| Formula | Space group | Case | Method | Aqueous decomposition free energy ΔG_pbx at 0 V and pH 7 [eV atom⁻¹] | Fraction of atoms, not counting oxygen and hydrogen, that pass into solution or the gas phase at pH 7 and a potential of 0 V [%] | Volume ratio of oxygen-containing solid products to the parent phase at pH 7 and 0 V |
|---|---|---|---|---|---|---|
| Rh3Ga2Ge5 | I4/mmm | pH: 7 | a Pourbaix diagram (r2SCAN, with tabulated energies of ions and oxides) | 0.34 | 20 | 0.3 |
| Ti2WB6 | R-3m | pH: 7 | a Pourbaix diagram (r2SCAN, with tabulated energies of ions and oxides) | 2.23 | 78 | 0.8 |